First-principles data

Compound, Space group, Case, measured, Functional, Result
B2 RuAl, Pm-3m, -, "bulk modulus = 208 GPa (polycrystal, experimental column of Table 8)", CHGNet 0.3.0 (machine-learned potential), bulk modulus 202 GPa
AsILi4, I4/mmm, -, -, LDA, density of states within about 0.2 eV of the Fermi level 0.103 states/eV per atom
Ni6MnS8, Fm-3m, -, -, r2SCAN, net magnetic moment 0.3 μB/atom
NiCu2Al, R-3m, +2.25% uniaxial strain along [0001], -, LDA, density of states within about 0.2 eV of the Fermi level 0.611 states/eV per atom; mean Fermi velocity 4.484 10⁵ m/s